According to DFT-PBEsol, a RuNiGe2(001) slab (P21/m) (12.6-Å-thick slab) has a computed bandgap energy of 0.00 eV. According to PBE+D3(BJ), arsenious oxide (Fdd2) has a computed bandgap energy of 3.39 eV. As measured, As2O3 (phase not stated) has a band gap of 4.0 eV. According to HSEsol, the (11-20) surface of wurtzite InAs (P63mc) (10.7 Å film) has a computed bandgap energy of 1.39 eV. As measured, InAs (wurtzite, P63mc) has a band gap of 0.44 eV (nanostructure, 300 K, polarized photocurrent spectroscopy). At the HSE03 level, Bi3SbSeTe5 (P1) shows a computed bandgap energy of 0.42 eV.